Q: What does r2SCAN give for hexagonal C2PbZr3 (space group P6_3/mmc)?
A: The calculated density is 8.33 g/cm³, the decomposition energy ΔEd (compound minus competing phases) is -17 meV/atom, the cohesive energy Ec is 6.75 eV/atom and the N(EF) is 0.28 per eV per atom.

Q: What does r2SCAN give for the (201) surface of cubic PPtSb (space group P2_13)?
A: The surface energy per unit area is 1.37 J/m².

Q: What does r²SCAN+U give for triclinic Ge7HgO48V16 (space group P-1) (remark: the magnetic order is undecided)?
A: The largest atom-resolved magnetic moment is 0.81 Bohr magnetons, the μ0M is 0.22 T and the energetic preference for ferromagnetism over the lowest-lying alternative ordering is 0.0 meV per magnetic atom.

Task: estimate the r2SCAN result for tetragonal Nb4O7Ra2 (space group I4/mmm).
Answer: average volume per atom 15.0 Å³ per atom

Q: What does r2SCAN give for Bi2O3 (space group Fd-3m)?
A: The magnetic moment is 0.00 μB/atom.

Q: What does r2SCAN give for cubic double perovskite Ba2CaMoO6?
A: The modulus of rigidity is 68 GPa and the Young's modulus E is 173 GPa.

Q: What does HSE06 give for triclinic Ga23In8IrO48 (space group P1)?
A: The calculated band-gap energy (incl. SOC) is 1.58 eV.

Task: estimate the r²SCAN+rVV10 result for rhombohedral Bi5Cl2Se2Te4 (space group R-3m).
Answer: magnetic moment 0.00 μB/atom

Task: estimate the r²SCAN+U result for orthorhombic BaCu4KNaO8 (space group Amm2).
Answer: modulus of rigidity 18 GPa and Young's modulus E 50 GPa

Q: What does r2SCAN give for orthorhombic Pt7Sc (space group Cmmm)?
A: The ΔEf is -0.58 eV/atom.

Q: What does r2SCAN give for the (109) surface of tetragonal Al4FeMn2Si2 (space group I4/mmm) (no spin) (remark: may be polar)?
A: The surface energy per unit area is 2.35 J/m².

Q: What does r2SCAN give for triclinic In7Se4Te8Tl (space group P1)?
A: The calculated density is 5.51 g/cm³, the decomposition energy ΔEd (compound minus competing phases) is 44 meV/atom and the cohesive energy Ec is 2.84 eV/atom.

Q: What does r2SCAN give for a neutral O vacancy defect (VO) in monoclinic BaCa3O16Te4 (space group P2) (O-rich)?
A: The energy of formation is 1.80 eV.

Q: What does r²SCAN+D4 give for the (001) surface of orthorhombic GePa3Se2 (space group Immm)?
A: The surface energy per unit area is 1.16 J/m².

Task: estimate the r2SCAN result for monoclinic N6Sc2WZr3 (space group C2/m).
Answer: modulus of rigidity 146 GPa and Young's modulus E 369 GPa

Task: estimate the r²SCAN+rVV10 result for Sc2Si9C9O4 (space group P3m1).
Answer: calculated VBM–CBM gap 0.98 eV

Task: estimate the PBEsol result for tetragonal AlBiIrNaRu2Ti3 (space group I-4m2).
Answer: ΔEf -0.62 eV/atom

Q: What does r2SCAN give for triclinic BeCa5MgMn11P12 (space group P1)?
A: The magnetic moment is 0.00 μB/atom.

Q: What does HSE06 give for orthorhombic CuP3Si2 (space group Cmc2_1)?
A: The calculated lowest direct bandgap is 1.67 eV.

Task: estimate the r²SCAN+U result for CoScAlO4 (space group P2/m).
Answer: largest atom-resolved magnetic moment 2.49 Bohr magnetons, μ0M 0.00 T and energetic preference for ferromagnetism over the lowest-lying alternative ordering -26 meV per magnetic atom

Q: What does r2SCAN give for orthorhombic KO2Sc (space group Pna2_1)?
A: The average volume per atom is 18.1 Å³ per atom.

Task: estimate the r²SCAN+rVV10 result for KSr2Mg2O2F5 (space group I4/mmm).
Answer: average volume per atom 13.1 Å³ per atom

Q: What does HSE06 give for trigonal Gd3H2C3O11 (space group P3)?
A: The calculated lowest direct bandgap is 5.99 eV, the calculated density is 5.66 g/cm³ and the decomposition energy ΔEd (compound minus competing phases) is 65 meV/atom.

Q: What does r²SCAN+D4 give for trigonal Bi2Te3 (bismuth(III) telluride) (space group P-3c1)?
A: The calculated VBM–CBM gap is 0.99 eV.
Experiment gives Bi2Te3 (rhombohedral, R-3m) a band gap of 0.14 eV.

Q: What does r²SCAN+rVV10 give for trigonal Mg2N2Sr (space group P-3m1)?
A: The magnetic moment is 0.00 μB/atom.

Task: estimate the HSE06 result for FeSi-type ruthenium monosilicide (space group P2_13).
Answer: calculated VBM–CBM gap 0.75 eV
Measurements on it find a band gap of 0.26 eV (electrical transport).

Q: What does r²SCAN+rVV10 give for the (010) surface of Sc2TeSe2 (space group Immm)?
A: The surface energy per unit area is 0.48 J/m².

Q: What does r2SCAN give for rhombohedral P2TaTi (space group R-3m)?
A: The calculated density is 7.37 g/cm³, the decomposition energy ΔEd (compound minus competing phases) is 588 meV/atom, the cohesive energy Ec is 5.44 eV/atom and the N(EF) is 0.35 per eV per atom.

Q: What does r2SCAN give for BaGeSe2 (space group Pbcm)?
A: The average volume per atom is 31.9 Å³ per atom.

Task: estimate the r2SCAN result for monoclinic GeO6Zr2 (space group C2/c).
Answer: bulk modulus 205 GPa

Task: estimate the r²SCAN+rVV10 result for the (101) surface of tetragonal AsCuGa2Li4S8 (space group P-42m).
Answer: surface energy per unit area 0.68 J/m²

Q: What does HSE06 give for monoclinic ordered CsGe0.5Si0.5 (space group C2/c)?
A: The calculated lowest direct bandgap is 2.06 eV and the calculated band-gap energy (incl. SOC) is 2.04 eV.